First-principles data

CuSO4·3H2O (No. 9); HSE06; calculated smallest valence-to-conduction band separation at the same k-point: 4.37 eV
C16H13Cl2P (P-1); HSE06; calculated smallest valence-to-conduction band separation at the same k-point: 2.78 eV; calculated fundamental gap including spin–orbit effects: 2.78 eV
LiTaSe3 (No. 5); HSE06; calculated smallest valence-to-conduction band separation at the same k-point: 1.16 eV; calculated fundamental gap including spin–orbit effects: 1.00 eV; calculated smallest direct gap including spin–orbit coupling (SOC): 1.03 eV
KCaDyCl6 (P-31c); HSE06 (remark: 4f levels left out); calculated smallest valence-to-conduction band separation at the same k-point: 6.86 eV
NiP2O7 (No. 4); r2SCAN+U; calculated smallest valence-to-conduction band separation at the same k-point: 0.99 eV
Mn2SnF6 (No. 12); r2SCAN+U; calculated smallest valence-to-conduction band separation at the same k-point: 3.26 eV; calculated fundamental gap including spin–orbit effects: 3.19 eV
Na4SrBr6 (Cmcm); HSE06; calculated smallest valence-to-conduction band separation at the same k-point: 5.41 eV; calculated fundamental gap including spin–orbit effects: 5.28 eV; calculated smallest direct gap including spin–orbit coupling (SOC): 5.28 eV
AlGeSe (No. 166); HSE06; calculated smallest valence-to-conduction band separation at the same k-point: 1.45 eV; calculated fundamental gap including spin–orbit effects: 1.28 eV
SrGaAsO (No. 186); HSE06; calculated smallest valence-to-conduction band separation at the same k-point: 2.15 eV; calculated fundamental gap including spin–orbit effects: 2.05 eV
orthorhombic CaVO3 (No. 62); GW (G0W0@HSE06); calculated smallest valence-to-conduction band separation at the same k-point: 1.78 eV; calculated fundamental gap including spin–orbit effects: 1.70 eV; Z factor at the valence band edge: 0.73; QP renormalization factor Z_CBM: 0.74
Y6PtO12 (R-3); HSE06; calculated smallest valence-to-conduction band separation at the same k-point: 0.79 eV
Fr2YInI6 (No. 225); HSE06; calculated smallest valence-to-conduction band separation at the same k-point: 2.96 eV; calculated fundamental gap including spin–orbit effects: 2.88 eV; calculated smallest direct gap including spin–orbit coupling (SOC): 2.88 eV
Li2NpBr6 (No. 162); HSE06; calculated smallest valence-to-conduction band separation at the same k-point: 3.00 eV
FeV3S6 (No. 148); HSE06; calculated smallest valence-to-conduction band separation at the same k-point: 0.11 eV
CsReCl6 (R-3); HSE06; calculated smallest valence-to-conduction band separation at the same k-point: 0.79 eV
MgCr2O2(PO4)2 (P1); HSE06; calculated smallest valence-to-conduction band separation at the same k-point: 1.37 eV
K2SrCeSe4 (No. 10); HSE06; calculated smallest valence-to-conduction band separation at the same k-point: 1.93 eV; calculated fundamental gap including spin–orbit effects: 1.58 eV; calculated smallest direct gap including spin–orbit coupling (SOC): 1.74 eV
Rb2AgCaI5 (Cmc21); r2SCAN+rVV10; calculated smallest valence-to-conduction band separation at the same k-point: 3.30 eV; calculated fundamental gap including spin–orbit effects: 3.08 eV
FeAuO4 (No. 109); r2SCAN+U; calculated smallest valence-to-conduction band separation at the same k-point: 0.76 eV; calculated fundamental gap including spin–orbit effects: 0.74 eV
MgMnP4O12 (No. 15); HSE06; calculated smallest valence-to-conduction band separation at the same k-point: 5.84 eV
tavorite-type Li2FeV(PO4)2F2; HSE06; calculated smallest valence-to-conduction band separation at the same k-point: 2.81 eV
Au2SeCl2 (No. 2); r2SCAN+rVV10; calculated smallest valence-to-conduction band separation at the same k-point: 0.95 eV; calculated fundamental gap including spin–orbit effects: 0.28 eV
Ag3OsBr2F6 (No. 12); HSE06; calculated smallest valence-to-conduction band separation at the same k-point: 2.00 eV
CrSbO4 (I41md); HSE06; calculated smallest valence-to-conduction band separation at the same k-point: 3.38 eV; calculated fundamental gap including spin–orbit effects: 2.75 eV
Cs2TlVSe4 (No. 121); HSE06; calculated smallest valence-to-conduction band separation at the same k-point: 2.45 eV; calculated fundamental gap including spin–orbit effects: 2.39 eV; calculated smallest direct gap including spin–orbit coupling (SOC): 2.40 eV
Ca2TeBr2 (No. 164); r2SCAN+rVV10; calculated smallest valence-to-conduction band separation at the same k-point: 3.61 eV; calculated fundamental gap including spin–orbit effects: 2.64 eV
K2ZnSe2 (Ibam); r2SCAN+rVV10; calculated smallest valence-to-conduction band separation at the same k-point: 2.80 eV; vs experiment: band gap 3.4 eV (powder, diffuse reflectance)
MgCd3O4 (No. 65); HSE06; calculated smallest valence-to-conduction band separation at the same k-point: 1.33 eV; calculated fundamental gap including spin–orbit effects: 1.32 eV
Nb2S2IBr (No. 44); HSE06; calculated smallest valence-to-conduction band separation at the same k-point: 0.92 eV; calculated fundamental gap including spin–orbit effects: 0.92 eV; calculated smallest direct gap including spin–orbit coupling (SOC): 0.92 eV
BaBeTiO4 (No. 8); HSE06; calculated smallest valence-to-conduction band separation at the same k-point: 5.93 eV; calculated fundamental gap including spin–orbit effects: 5.84 eV
Mg2CdSe3 (Cc); HSE06; calculated smallest valence-to-conduction band separation at the same k-point: 2.89 eV; calculated fundamental gap including spin–orbit effects: 2.76 eV; calculated smallest direct gap including spin–orbit coupling (SOC): 2.76 eV
Cu2CoSnS4 (I-42m); r2SCAN; calculated smallest valence-to-conduction band separation at the same k-point: 0.78 eV; calculated fundamental gap including spin–orbit effects: 0.69 eV